Calculated properties

ScSe in P63/mmc / SevenNet-0 (machine-learned potential) / cell volume per atom: 20.8 Å³ per atom; vs lab value: ScSe (Fm-3m): volume 20.09 Å³/atom (diffraction)
hexagonal WSi2 in P6222, +2% biaxial strain parallel to (10-10) / DFT-r2SCAN / cell volume per atom: 13.8 Å³ per atom; vs lab value: unstrained WSi2 (I4/mmm): volume 13.48 Å³/atom (diffraction)
Pb5S2Se2Te in R3m / PET-OMat-S (machine-learned potential) / cell volume per atom: 29.8 Å³ per atom
CdIn2SiO6 in R-3 / PET-MAD-S 1.6 (machine-learned potential) / cell volume per atom: 11.4 Å³ per atom
CaPdAg4 in F-43m, +1% biaxial strain parallel to (111) / SCAN+rVV10 / cell volume per atom: 18.9 Å³ per atom
HfO2 in P42/nmc, -1.5% biaxial strain in the (110) plane / DFT-r2SCAN / cell volume per atom: 10.7 Å³ per atom; vs lab value: unstrained HfO2 (P21/c): volume 11.53 Å³/atom (diffraction)
Pb3S2I2 in C2/m / DFT-PBEsol / cell volume per atom: 33.8 Å³ per atom
AgAlSe2 in P3m1, -0.5% biaxial strain parallel to (0001) / DFT-PBEsol / cell volume per atom: 20.7 Å³ per atom; vs lab value: unstrained AgAlSe2 (I-42d): volume 23.83 Å³/atom (diffraction)
BaLa2Ga3 in P4/mmm / OFR2 (remark: doubtful: the cell isn't fully relaxed) / cell volume per atom: 27.8 Å³ per atom
BaZrP2 in R-3m / DFT (LDA) / cell volume per atom: 23.4 Å³ per atom
CaCdSi2N4 in I-4 / SevenNet-0 (machine-learned potential) / cell volume per atom: 12.3 Å³ per atom
In2GaAlAs3P in Cm, +1% biaxial strain parallel to (001) / DFT-PBEsol / cell volume per atom: 24.9 Å³ per atom
hexagonal Y2O3 in P-3m1 / vdW-DF2 / cell volume per atom: 14.4 Å³ per atom; vs lab value: Y2O3 (Ia-3): volume 14.90 Å³/atom (295 K, diffraction)
CoNiAl4 in P4/mmm / PET-OMat-S (machine-learned potential) / cell volume per atom: 15.2 Å³ per atom
MgZn3Zr4Rh4 in I4mm, uniaxial [001] strain of -0.8% / DFT-r2SCAN / cell volume per atom: 16.6 Å³ per atom
Ge3S3SeTe2 in P31m / rVV10 / cell volume per atom: 24.2 Å³ per atom
CaNiCuSi in P63mc / DFT-PBEsol / cell volume per atom: 16.9 Å³ per atom
PtPdSe4 in P21/c, +4.5% biaxial strain parallel to (001) / r²SCAN+rVV10 / cell volume per atom: 22.3 Å³ per atom
Cu2SiS3 in Imm2, -0.75% biaxial strain parallel to (010) / DFT (LDA) / cell volume per atom: 16.5 Å³ per atom
ordered MgS0.75Te0.25 in Cm / PET-OMat-S (machine-learned potential) / cell volume per atom: 25.6 Å³ per atom
Ti2C in R-3m / GFN1-xTB (tight binding) / cell volume per atom: 12.7 Å³ per atom
La2YLuPSbBi2 in Pm / BEEF-vdW / cell volume per atom: 31.6 Å³ per atom
LiGaSSe in R3m / rVV10 / cell volume per atom: 20.4 Å³ per atom
ordered Si0.75Ge0.25S in Cm / DFT (LDA) / cell volume per atom: 21.1 Å³ per atom
triclinic CaGe2O5, -2% biaxial strain parallel to (100) / r²SCAN+D3(BJ)-ATM / cell volume per atom: 11.0 Å³ per atom; vs lab value: unstrained CaGe2O5 (P-1): volume 11.35 Å³/atom (diffraction)
FeCu2Al4 in I4/mmm / HSE03 / cell volume per atom: 13.8 Å³ per atom
Ga3Al2As4Sb in R3m / DFT-PBEsol / cell volume per atom: 23.9 Å³ per atom
baddeleyite-type NbNO / DFT-PBEsol / cell volume per atom: 10.6 Å³ per atom; vs lab value: volume 10.65 Å³/atom (diffraction)
ordered Ge0.5Sn0.5S in Amm2 / DFT (LDA) / cell volume per atom: 20.6 Å³ per atom
AgBiW2O8 in P-1 / DFT-r2SCAN / cell volume per atom: 13.6 Å³ per atom
In2Al5P3As4 in R3m / DFT-r2SCAN / cell volume per atom: 23.3 Å³ per atom
BiInS3 in P21/m / DFT-r2SCAN / cell volume per atom: 25.7 Å³ per atom